Simulation summary

- tetragonal GaTlTe2 [I4/mcm]: B3LYP a 8.943 Å, lattice constant c 7.062 Å [lab value: a = 8.429, c = 6.865 Å (diffraction)]
- CsDyCdSe3 [Cmcm]: AM05 atomic volume 31 A^3/atom [lab value: volume 31.00 Å³/atom (153 K, diffraction)]
- orthorhombic HgSO4 [Pmn2_1]: PBE0 atomic volume 13 A^3/atom [lab value: volume 12.65 Å³/atom (diffraction)]
- orthorhombic BaCO3 [Pnma]: optB86b-vdW formation energy from the elements -2.4 eV/atom [lab value: formation enthalpy -1216.3 kJ/mol (witherite, 298 K)]
- corundum-type Rh2O3: r2SCAN0 formation energy from the elements -1.1 eV/atom [lab value: Rh2O3 (phase not stated): formation enthalpy -91.5 kcal/mol (298 K)]
- rhombohedral YCsTe3O8 [R-3]: PBE0 a 7.333 Å, lattice constant c 29.210 Å [lab value: a = 7.377, c = 28.933 Å (298 K, diffraction)]
- orthorhombic LiCsSO4 [Pnma]: r2SCAN+D3 a 8.530 Å, b 5.426 Å, lattice constant c 9.537 Å [lab value: a = 8.809, b = 5.449, c = 9.444 Å (diffraction, on the paper's own axes)]
- rock-salt TmAs [Fm-3m]: LAK atomic volume 24 A^3/atom [lab value: volume 23.28 Å³/atom (diffraction)]
- tetragonal WCaO4 [I4_1/a], on the r2SCAN structure: AFQMC (remark: in a supercell of 12 atoms, carried to the infinite crystal by the RPA) atomic volume 13 A^3/atom [lab value: volume 13.02 Å³/atom (298 K, diffraction)]
- B2 AlNi: rev-vdW-DF2 formation energy from the elements -0.7 eV/atom [lab value: formation enthalpy -118.4 kJ/mol]
- α-Sr3P2O8: MS2 K0 95 GPa [lab value: bulk modulus 89.5 GPa (powder, room-temperature synchrotron XRD in multianvil press to 20 GPa)]
- rock-salt HfC: r2SCANh C33 530 GPa, C44 197 GPa, C66 197 GPa [lab value: C44 180 GPa]
- gamma-AlTi [P4/mmm]: PBE+D3 C33 181 GPa, C44 127 GPa, C66 43.0 GPa
- tetragonal Al14Ca12O33 [I-4]: BEEF-vdW (remark: without LO-TO splitting) maximum zone-center phonon frequency (no LO-TO splitting) 894 cm-1
- tetragonal WBaO4, on the r2SCAN structure: G₀W₀@HSE06 calculated smallest valence-to-conduction band separation at the same k-point 7.75 eV
- CsCl-type CsBr: RPBE formation energy from the elements -1.7 eV/atom [lab value: formation enthalpy -406 kJ/mol, or -2.1 eV/atom (CsCl type)]
- orthorhombic Cr7C3: vdW-DF2 atomic volume 10 A^3/atom [lab value: volume 9.63 Å³/atom (diffraction)]
- orthorhombic ZnEu2BaO5 [Pnma]: PBEsol spin magnetic moment of Eu 6.00 μB
- orthorhombic ZnErCsTe3 [Cmcm]: revTPSS formation energy from the elements -1.1 eV/atom
- PbB4O7 [Pmn21]: r2SCAN+D3 a 10.821 Å, b 4.447 Å, lattice constant c 4.236 Å [lab value: a = 10.86, b = 4.463, c = 4.251 Å (293 K, diffraction, on the paper's own axes)]
- strontianite (SrCO3): PBE isotropic shear modulus 28.9 GPa, isotropic Young's modulus 74.0 GPa, Poisson's ratio (polycrystalline average) 0.283, C11 71.0 GPa, C12 29.2 GPa, C13 37.4 GPa [lab value: shear modulus 32 GPa (strontianite (aragonite type), single crystal, 298 K, aggregate from single-crystal stiffnesses, Brillouin spectroscopy)]
- rock-salt RbI [Fm-3m]: r2SCAN+rVV10 (remark: of the electrons alone, at long wavelengths) RI 1.65, optical birefringence 0.000 [lab value: refractive index 1.6474 (cubic, at 589 nm, 298 K)]
- orthorhombic CuEr2BaO5 [Pnma]: PBE0 a 12.051 Å, b 5.610 Å, lattice constant c 7.091 Å [lab value: a = 12.142, b = 5.646, c = 7.107 Å (diffraction, on the paper's own axes)]
- hexagonal Sn3Lu5 [P6_3/mcm]: r2SCAN atomic volume 26 A^3/atom